First-principles data

| Compound | Space group | Theory | Remark | Formation energy from the elements [eV atom⁻¹] | experiment |
|---|---|---|---|---|---|
| MnFeCo2 | I-4m2 | DFT (PBE) | not the ground state | 0.09 | - |
| willemite-II Si3N4 | I-43d | PBE+D3(BJ) | doubtful: it includes the strain energy of another functional's geometry | -1.14 | Si3N4 (P63): formation enthalpy -828 kJ/mol (powder, 298.15 K, fluorine combustion calorimetry) |